PBE+D3(BJ) run on SnPtS4 (C2/m, monoclinic), atomically thin sheet, N = 3 layers finished: VBM depth below vacuum = 6.0 eV
DFT (PBEsol) run on magnesium metasilicate (001) surface (C2/m, monoclinic), t_film = 22.1 Å finished: VBM depth below vacuum = 6.1 eV
DFT (PBE) run on zinc-blende aluminum antimonide (110) surface, t_film = 8.8 Å finished: VBM depth below vacuum = 4.9 eV [experimental value: ionisation energy 5.22 eV (single crystal, (110) face, 2e+17 carriers per cm³, 300 K, p-type, photoemission threshold)]
DFT (PBE) run on CuPt-ordered In0.5Ga0.5Sb (11-20) surface, t_film = 9.1 Å finished: VBM depth below vacuum = 4.6 eV
rSCAN run on 4H-germanium (0001) surface, H-terminated 6.7 Å slab finished: VBM depth below vacuum = 4.8 eV
DFT (r2SCAN) run on chalcopyrite CuInS2 (I-42d), (110) surface, 9.9 Å film finished: VBM depth below vacuum = 5.2 eV [experimental value: CuInS2 (I-42d): ionisation energy 5.05 eV]
DFT (PBEsol) run on SnO2 (P3221), (0001) surface, 6.3 Å film finished: VBM depth below vacuum = 7.8 eV [experimental value: SnO2 (rutile, P42/mnm): ionisation energy 8.5 eV]
DFT (LDA) run on InAl2PAs2 (100) surface (I-4m2, tetragonal), t_film = 10.1 Å finished: VBM depth below vacuum = 5.3 eV
DFT (PBEsol) run on In2SnSiO7 (010) surface (Cm, monoclinic), t_film = 4.4 Å finished: VBM depth below vacuum = 6.3 eV
PBE+D3(BJ) run on cadmium(II) chloride (R-3m, rhombohedral), atomically thin sheet, N = 2 layers finished: VBM depth below vacuum = 8.0 eV
DFT (PBEsol) run on ordered Zr0.5Ti0.5O2 (100) surface (I-4m2, tetragonal), t_film = 7.8 Å finished: VBM depth below vacuum = 6.8 eV
LAK run on ordered Ga0.5Al0.5P (11-20) surface (R3m, rhombohedral), t_film = 5.8 Å finished: VBM depth below vacuum = 5.9 eV